| crystal | space group | theory | remark | result | experiment |
|---|---|---|---|---|---|
| alpha-Sn | Fd-3m | DFT (PBEsol) | - | N(E) within ~0.4 eV of E$_{F}$ 0.091 states/eV per atom; G$_{H}$ 21.97 GPa; Young's modulus E in the Hill approximation 56.10 GPa; C$_{11}$ 62.57 GPa; C$_{12}$ 31.55 GPa; C$_{44}$ 27.74 GPa | C11 69 GPa (inelastic neutron scattering), C12 29.3 GPa (gray tin), C44 36.2 GPa (semiconducting form); Sn (I41/amd): shear modulus 18.4 GPa (cast); Sn (β, I41/amd): Young's modulus 54 GPa |
| In-Sn compound In$_{7}$Sn$_{2}$ | P$\bar{3}$1m | OFR2 | - | ΔE$_{f}$ 0.03 eV per atom | - |
| Mg$_{6}$SiO$_{8}$ | Fm$\bar{3}$m | mBJ | - | harmonic average of the effective mass of holes over crystal directions 3.123 m₀ | - |
| TiSSe | R-3m | r2SCAN meta-GGA | - | N(E) within ~0.2 eV of E$_{F}$ 0.180 states/eV per atom | - |
| BaZrN$_{2}$ (barium zirconium nitride) | I$\bar{4}$2d | mBEEF | - | calculated band gap E$_{g}$ 2.78 eV | BaZrN2 (P4/nmm): band gap 1.97 eV (polycrystal, optical absorption edge) |
| Pb$_{5}$SnS$_{5}$Te | P3m1 | HSE06 hybrid DFT | without LO-TO splitting | highest phonon wavenumber at q = 0 (without LO–TO splitting) 246 1/cm | - |
| InAlN2 | P3m1 | DFT (PBEsol) | - | bulk elastic modulus 162 GPa | - |
| RbZn$_{2}$BO$_{3}$Cl$_{2}$ | R32 | DFT (PBEsol) | - | ε$_{s}$ 5.1 | - |
| Co3Ge | Pm-3m | DFT-LDA | doubtful; without LO-TO splitting | highest phonon wavenumber at q = 0 (without LO–TO splitting) 304 1/cm | - |
| NaAlTe$_{2}$ (sodium aluminum telluride) | P$\bar{4}$m2 | PET-MAD-S 1.6 (machine-learned potential) | without LO-TO splitting | highest phonon wavenumber at q = 0 (without LO–TO splitting) 360 1/cm | - |
| CaAg$_{4}$P$_{2}$ (calcium silver phosphide) | Cmmm | DFT (PBEsol) | - | ΔE$_{f}$ -0.35 eV per atom | - |
| HfTi2N2 | Immm | HISS | - | mean atomic volume 12.1 Å3/atom | - |